compound & symmetry & system & method & remark & result & measured \\
\hline
HfZr3O8 & P-4m2 & +1.6% biaxial strain in the (001) plane & DFT (r2SCAN) & - & total energy per atom referenced to zero strain 9.870 meV atom⁻¹; avg. in-plane stress (+ = tension) 8.991 GPa & - \\
O9SW2 & Cmmm, no. 65 & - & DFT-PBEsol & doubtful: it includes the strain energy of another functional's geometry & formation energy from the elements -1.5 eV per atom & - \\
CrO6W & Cmm2, no. 35 & - & PET-OMAD-S (machine-learned potential) & - & mean atomic volume 13 Å³/atom & - \\
O6Sr2TiZr & P4/mmm, no. 123 & - & SCAN & doubtful & electron band mass 0.72 mₑ & - \\
Na2Cu4S3 & C2/m & +2.4% biaxial strain in the (010) plane & DFT (r2SCAN) & - & mean atomic volume 17 Å³/atom & unstrained Na2Cu4S3 (C2/m): volume 16.50 Å³/atom (diffraction) \\
RuWO5 & P4/nmm & - & DFT (r2SCAN) & - & calculated band gap 0.0 eV & - \\
BiLi2NbO6 & R3, no. 146 & R3 ordered phase, 50% dissimilar pairs & DFT-PBEsol & - & mass density 5.357 g/cm³; ⟨dNN⟩ 1.948 Å; unit-cell parameter a 5.385 Å; c 30.49 Å & - \\
AsBiMnV & P3m1, no. 156 & - & SevenNet-l3i5 (machine-learned potential) & - & Voigt–Reuss–Hill shear modulus 19.27 GPa; Hill-averaged Young's modulus 53.58 GPa; stiffness matrix element C11 96.05 GPa; stiffness matrix element C12 70.93 GPa; stiffness matrix element C13 74.84 GPa; stiffness matrix element C33 101.1 GPa & - \\
B2NP & R3m & - & DFT-PBEsol & - & Voigt–Reuss–Hill shear modulus 187.4 GPa; Hill-averaged Young's modulus 439.2 GPa; stiffness matrix element C11 444.9 GPa; stiffness matrix element C12 98.53 GPa; stiffness matrix element C13 80.47 GPa; stiffness matrix element C33 613.9 GPa & - \\
Ga2InO6Sc & R3, no. 146 & - & DFT-PBE & - & calculated minimum vertical band gap 3.067 eV & - \\
O4TiV & P21/c, no. 14 & - & revPBE & doubtful: it includes the strain energy of another functional's geometry & total-energy difference E − E(ordered Pmn21) 9.814 meV atom⁻¹ & - \\
CuInO2 & P3m1, no. 156 & lattice parameters set to CuGaO2 values & hybrid DFT (HSE06) & - & calculated band gap 0.0 eV & - \\